Simulation summary

[PBEsol] GaAl2N3 (#21), +2% biaxial strain in the (100) plane: calculated minimum direct band gap = 2.954 eV; vs experiment: GaAl2N3 (alloy, P63mc): band gap = 4.87 eV (film, optical transmittance and reflectance)
[HSE06@PBE] Cd2Zn8S8TeSe (#6), +1.5% uniaxial strain along [100], other dimensions held: calculated minimum direct band gap = 1.478 eV
[HSE06] tetragonal barium titanate (#99): calculated minimum direct band gap = 3.740 eV; vs experiment: smallest direct gap = 3.05 eV (tetragonal, single crystal, 298 K, from k^2 extrapolation, optical absorption edge)
[PW91] cubic Ba2BiSbO6: calculated minimum direct band gap = 2.946 eV
[HSE06] lead titanate (#160): calculated minimum direct band gap = 3.696 eV
[r²SCAN] double perovskite BYNO, +1% biaxial strain in the (111) plane: calculated minimum direct band gap = 3.430 eV; vs experiment: unstrained Ba2YNbO6 (Fm-3m): band gap = 3.8 eV (powder, diffuse reflectance)
[HSE06@PBE] bismuth oxide (#227): calculated minimum direct band gap = 4.068 eV; vs experiment: Bi2O3 (β, tetragonal, P-421c): band gap = 2.58 eV
[PBE] Mg6CdZnO8 (P4/mmm), +0.75% biaxial strain in the (001) plane: calculated minimum direct band gap = 2.808 eV
[r²SCAN0] Rb2Mg8YLuSb8 (C2/m), -2% biaxial strain in the (001) plane: calculated minimum direct band gap = 1.916 eV
[LDA] SnGeSSe (#6), +3% biaxial strain in the (001) plane: calculated minimum direct band gap = 0.945 eV
[PBE+D3(BJ)] Zn2AsBr (#3), -0.8% biaxial strain in the (001) plane: calculated minimum direct band gap = 0.494 eV
[PBE] ZrSe2, sheet: calculated minimum direct band gap = 1.126 eV
[GW (G₀W₀@LDA)] rock-salt lithium chloride, -1% biaxial strain in the (001) plane: calculated minimum direct band gap = 9.240 eV; vs experiment: unstrained LiCl (NaCl structure, Fm-3m): band gap = 9.5 eV (approximate value)
[GW (G₀W₀@PBEsol)] wurtzite GaN (P63mc), -2.4% uniaxial strain along [1-100]: calculated minimum direct band gap = 3.104 eV; vs experiment: unstrained GaN (2H, P63mc): band gap = 3.4 eV
[PBE0@PBE] AgAsO3 (C2/c): calculated minimum direct band gap = 3.091 eV
[PBEsol] KLaTi2O6 (#121), -1.5% biaxial strain in the (001) plane: calculated minimum direct band gap = 2.095 eV